DFT results

formula & space group & system & expt. & theory & remark & result \\
\hline
Sn & Ia-3 & - & - & DFT (PBEsol) & - & near-Fermi-level density of states (DOS, window half-width ≈ 0.2 eV) 0.353 states/eV per atom; ΔE vs. the cubic diamond phase 61.09 meV/atom \\
NbTaC$_{2}$ & P-6m2 & - & - & DFT (PBE) & - & a 3.705 Å; length of lattice vector c 4.429 Å; D$_{calc}$ 9.394 g cm⁻³; average distance from each atom to its closest neighbor 2.139 Å; minimum first-shell coordination distance d$_{min}$ of C 2.139 Å; maximum distance from C to its first-shell neighbors 2.215 Å \\
Na2YTe2F & Cmmm & - & - & HSE06@PBE & - & computed bandgap energy 1.7 eV \\
TaYO$_{4}$ & P-4m2 & - & TaYO4 (P2/c): volume 12.22 Å³/atom (diffraction) & DFT (PBE) & - & mean atomic volume 12 Å³ per atom \\
ZrI$_{4}$ & P-43m & -1% biaxial strain in the (001) plane & - & DFT-LDA & - & computed bandgap energy 2.2 eV \\
VLi$_{7}$As$_{4}$ & C2/c & +3.6% shear strain between [100] and [010] & - & optB88-vdW & - & computed direct band gap 1.064 eV \\
RuPtNiSi6 & P3m1 & - & - & MACE-MPA-0 (machine-learned potential) & - & bulk modulus 157 GPa \\
W$_{3}$NbSe$_{8}$ & P-6m2 & +3% biaxial strain in the (0001) plane & - & rVV10 & without LO-TO splitting & highest-frequency Γ mode without LO–TO splitting 284 1/cm \\
CdSnO$_{2}$ & Aem2 & on the lattice of SnGeO2 & - & DFT-LDA & - & average electron effective mass 0.85 m_e \\
Ca$_{2}$SO & P4/mmm & - & - & HSE06@PBE & - & computed bandgap energy 4.0 eV \\
Cu$_{2}$MgO$_{4}$ & I4$_{1}$/a & at 3 GPa & - & revPBE+D3(BJ) & - & reciprocal of the direction-averaged inverse hole effective mass 2.845 m_e \\
ZrNiAuIn & P4mm & - & - & SCAN & - & near-Fermi-level density of states (DOS, window half-width ≈ 0.2 eV) 0.354 states/eV per atom; mean Fermi velocity ⟨v$_{F}$⟩ 6.550 10⁵ m/s \\